Task: estimate the r2SCAN0 result for VGaF3 (No. 221) (+1% biaxial strain in the (001) plane).
Answer: calculated band gap 2.98 eV

Experimentally, unstrained AgGaTe2 (I-42d) has a band gap of 1.36 eV.
Q: What does GLLB-SC give for chalcopyrite AgGaTe2 (+0.5% biaxial strain in the (001) plane)?
A: The calculated band gap is 0.80 eV.

Task: estimate the HSE result for Li2CdGeS3Se (No. 8).
Answer: calculated band gap 3.01 eV

In the lab, LaCoO3 (rhombohedral distorted perovskite, R-3c) shows a band gap of 0.6 eV.
Task: estimate the PBEsol+SOC result for cubic LaCoO3 (No. 221).
Answer: calculated band gap 0.00 eV

Task: estimate the rVV10 result for TaCl3Br (No. 12).
Answer: calculated band gap 1.05 eV

When As2S2Se (amorphous) is measured, the optical gap is 1.79 eV (298 K, photon energy where absorption coefficient is about 8 cm-1, optical transmission).
Task: estimate the GGA-PBEsol result for As2S2Se (No. 71).
Answer: calculated band gap 0.00 eV

Task: estimate the HSE12s result for Hf2SnS5Te (P3m1) (+1.5% biaxial strain in the (0001) plane).
Answer: calculated band gap 0.00 eV

Task: estimate the revPBE0 result for K2PdTe2 (No. 36).
Answer: calculated band gap 2.25 eV